Computed values

rhombohedral BaAu4Sb2 (R-3m, No. 166), cell parameters taken from SrAu4Sb2 / DFT-HSE06 / density of states within about 0.2 eV of the Fermi level: 0.178 states/eV per atom
tetragonal Ba3Co2O6 (I4/mmm, No. 139) / PBE+U / largest spin moment on one atom: 2.850 μB
BaCuNiF6 (C2) / DFT-r2SCAN / largest spin moment on one atom: 1.762 μB / median energy of the optical transitions: 12.91 eV
orthorhombic Zr4N4AtI3 (Pmm2, No. 25) / PET-MAD-S 1.6+D3(BJ) (machine-learned potential) / volume: 24 Å³/atom
rhombohedral KBiSSe (R3m, No. 160), R3m site ordering, fraction of unlike pairs = 50% / PET-OMAD-S+D3(BJ) (machine-learned potential) / shear modulus (Hill average): 24.29 GPa / Young's modulus (Hill average): 60.99 GPa / elastic constant C11: 77.68 GPa / elastic constant C12: 21.75 GPa / elastic constant C13: 28.63 GPa / elastic constant C33: 61.39 GPa
Au4SnGeSb2 (Cmmm) / PET-MAD-S 1.6 (machine-learned potential) / energy relative to the P2/m order: -4.866 meV/atom
Pu2Pt2Ge (P4/mbm) / DFT (LDA) (remark: not the ground state) / magnetic moment: 2.0 μB/atom
orthorhombic BaPdRhGe2 (F222, No. 22) / DFT-r2SCAN / lattice constant a: 6.298 Å / lattice constant b: 11.93 Å / lattice constant c: 17.57 Å / density: 7.423 g/cm³ / mean distance to the nearest neighbour: 2.643 Å / shortest distance from Pd to its first shell of neighbours: 2.478 Å
B2 TaRu (Pm-3m, No. 221) / OFR2 / formation energy: -0.3 eV/atom
orthorhombic CuPd4In (Cmmm, No. 65) / r2SCAN+rVV10 / volume: 15 Å³/atom
tetragonal ZrVCu2Ga4 (P4mm, No. 99) / DFT-r2SCAN / density of states within about 0.2 eV of the Fermi level: 0.507 states/eV per atom
tetragonal Ir4Au5Ni (P4/mmm, No. 123), cell parameters taken from Ir4Rh5Ni / DFT-PBEsol / density of states within about 0.2 eV of the Fermi level: 1.227 states/eV per atom
monoclinic Pb2MgSTeSe (Cm, No. 8) / DFT-PBEsol / density: 7.030 g/cm³ / mean distance to the nearest neighbour: 2.847 Å / lattice constant a: 21.87 Å / lattice constant b: 4.142 Å / lattice constant c: 7.481 Å / β of the conventional cell: 109.2 °
Ni6RhCo (P4/mmm) / MACE-MPA-0 (machine-learned potential) / volume: 11 Å³/atom
trigonal InSiTe3 (P-31m, No. 162), strained +1.5% in shear between [11-20] and [1-100] / LDA+SOC (remark: doubtful: the gap is so narrow that the bands may be crossed or inverted) / calculated smallest direct gap: 0.471 eV
monoclinic Cd2Zn2Se3Te (C2, No. 5) / vdW-DF-cx / calculated smallest direct gap: 0.827 eV
monoclinic ordered AlP0.6As0.4 (C2, No. 5) / DFT-PBEsol / calculated band gap: 1.4 eV
rhombohedral Ti4CrN5 (R-3m, No. 166), cell parameters taken from Hf4CrN5 / BEEF-vdW / magnetic moment: 0.3 μB/atom
orthorhombic KTlCdSnS4 (I222, No. 23) / PET-OMat-S (machine-learned potential) (remark: without LO-TO splitting) / highest zone-center phonon: 334 cm-1
monoclinic Y2SnTe4 (Cm, No. 8), under 1 GPa pressure / DFT-HSE06 / longest distance from Y to its first shell of neighbours: 3.145 Å / change in volume: -2.935 %
orthorhombic ordered Rb2Al2.5In0.5 (Imm2, No. 44), -1% equibiaxial strain in (001) / DFT-HSE06 / calculated smallest direct gap: 0.644 eV
cubic LaAlF6 (Fm-3m, No. 225), -1% [110] uniaxial strain / rSCAN / volume: 18 Å³/atom
hexagonal CeZnCd (P6_3/mmc, No. 194), cell parameters taken from CeZnIn / DFT-HSE06 / calculated band gap: 0.0 eV
tetragonal Pb4SnSe3Te2 (I4mm, No. 107), +2% equibiaxial strain in (001), other strain components zero / sX-LDA / calculated smallest direct gap: 0.630 eV
β-bismuth trioxide, +0.5% equibiaxial strain in (001) / DFT-r2SCAN / electron effective mass: 0.35 m_e
CsCaSbCl6 (P312) / DFT-PBEsol / calculated band gap: 3.5 eV
tetragonal Sr3Fe2O4I2 (I4/mmm, No. 139) / DFT-PBEsol / elastic constant C13: 10.79 GPa / elastic constant C33: 21.10 GPa / elastic constant C44: 9.54 GPa / largest spin moment on one atom: 2.835 μB / Poisson's ratio (Hill average): 0.201 / longitudinal speed of sound in a polycrystal: 3.330 km/s
orthorhombic Pd2PtFe5 (Cmmm, No. 65) / EAM (force field) / lowest optical phonon at the zone centre (negative if imaginary): 54.54 cm⁻¹
rhombohedral elemental fluorine (F) (R-3m, No. 166) / r2SCAN+D3(BJ) (remark: doubtful: two programs disagree under rVV10) / calculated band gap: 3.5 eV
MgRh4Al3 (Cmmm) / DFT-r2SCAN / longest distance from Rh to its first shell of neighbours: 3.095 Å
monoclinic silicon dioxide (SiO2) (C2/m, No. 12) / vdW-DF2 / volume: 9 Å³/atom [lab value: SiO2 (P3221): volume 12.57 Å³/atom (diffraction)]
GeBiSbS4, nanosheet / GW (G0W0@r2SCAN) / calculated smallest direct gap: 1.117 eV